crystal	symmetry	system	functional	remark	conduction band minimum below the vacuum level [eV]	experiment
(111)-oriented Pb3SnTe4 surface	P4/mmm	terminated by PbTe over SnTe, from the bulk band edges	HSE06	-	3.63	-
(011)-oriented ordered Ba0.75Sr0.25MoO4 surface	P1	terminated by 2 O over 2 O and Ba2Mo2, from the bulk band edges	HSE06	-	2.43	-
CdZnTe2	Cm	(11-1) surface, ending in CdZnTe2 over CdZnTe2, from the bulk band edges	r²SCAN+rVV10	-	4.04	-
(100)-oriented ordered CdTe0.75Se0.25 surface	P-43m	terminated by half a plane of Cd over 2 Te, from the bulk band edges	r²SCAN+rVV10	-	4.33	-
(10-11)-oriented apatite-type Ba2La3Si3O12F surface	-	terminated by half a plane of O over half a plane of La, O, half a plane of O and Si, from the bulk band edges	HSE06	-	-0.27	-
(001)-oriented farringtonite-type MgCo2(PO4)2 surface	-	terminated by half a plane of Mg over O, from the bulk band edges	r²SCAN+U	-	3.09	-
rock-salt CaSe	Fm-3m	(110) surface, ending in half a plane of CaSe over CaSe, from the bulk band edges	HSE06	-	2.29	CaSe (Fm-3m): electron affinity = 2.32 eV (temperature dependence of conductivity and thermionic emission)
(100)-oriented Cs2KTbCl6 surface	Fm-3m	terminated by half a plane of Cs over Cl, from the bulk band edges	r²SCAN+rVV10	4f levels left out	0.69	-